First-principles data

hybrid DFT (HSE06) gives MgSiS₃ (R3̄) a calculated band gap of 2.54 eV. HSEsol predicts that AuAgIn₄ (P4/mmm) has a calculated band gap of 0.00 eV. hybrid DFT (HSE06) predicts that NbCo₄Al (F4̄3m) (ε_[001] = -1.5%, uniaxial) has a calculated band gap of 0.00 eV. DD-RSH-CAM predicts that Sr₂TlInBr₅Cl (P1) has a calculated band gap of 5.54 eV. hybrid DFT (HSE06) predicts that BiSbSe₃ (P2₁/m) has a calculated band gap of 0.97 eV. hybrid DFT (HSE06) gives SnHf₂SiO₈ (Cmmm) a calculated band gap of 3.63 eV. hybrid DFT (HSE06) gives InAl2P3 (P3m1) (+1% biaxial strain in the (0001) plane) a calculated band gap of 2.06 eV. hybrid DFT (HSE06) predicts that Sc₂Te₃ (R3̄c) has a calculated band gap of 1.05 eV. DFT (r2SCAN) predicts that LiAgZnBr4 (I-4) has a calculated band gap of 3.26 eV. TPSS gives YNbO₄ (P2/c) (in the InNbO₄ lattice) a calculated band gap of 3.66 eV. Experiment gives unstrained YNbO4 (C2/c) a band gap of 4.4 eV (transmittance). HSE06+D3 gives CaAgSeCl (R3̄m) (+1.5% equibiaxial strain in (0001)) a calculated band gap of 2.62 eV. DSH predicts that Cu2Bi2O2SSe (P4mm) (+2.4% uniaxial strain along [001], other dimensions held) has a calculated band gap of 1.42 eV. When unstrained BiCuOS0.5Se0.5 (alloy, P4/nmm) is measured, the band gap is 0.89 eV (infrared diffuse reflectance). DFT (PBEsol) predicts that La₃YSe₄ (Pm3̄m) has a calculated band gap of 0.00 eV. DFT (r2SCAN) predicts that Pt3Ni2In (P4/mmm) has a calculated band gap of 0.00 eV. DFT (LDA) gives Ti3GaN (P4/mbm) a calculated band gap of 0.00 eV. DFT (PBEsol) gives Zr3Sc3Ru2Pd4 (I4/mmm) (+0.8% biaxial strain in the (110) plane) a calculated band gap of 0.00 eV. HSE12s gives Ta₃Cu₂ (I4/mmm) a calculated band gap of 0.00 eV. N12-SX predicts that HfSnO₄ (Cmmm) (P = 6 GPa) has a calculated band gap of 4.59 eV. optB88-vdW gives LaPdZn2 (R3m) a calculated band gap of 0.00 eV. TASK predicts that In₂Al₄Se₅S (Cm) has a calculated band gap of 2.48 eV. LDA (VWN) predicts that IrCo₇ (Fm3̄m) (in the IrRh₇ lattice) has a calculated band gap of 0.00 eV. hybrid DFT (HSE06) predicts that KTlSeS (Ima2) (uniaxial [010] strain of +2.25%, laterally clamped) has a calculated band gap of 2.12 eV. WC predicts that Mg₂Ir₂Al (Immm) has a calculated band gap of 0.00 eV. hybrid DFT (HSE06) predicts that TiRuPt (P6₃/mmc) has a calculated band gap of 0.00 eV.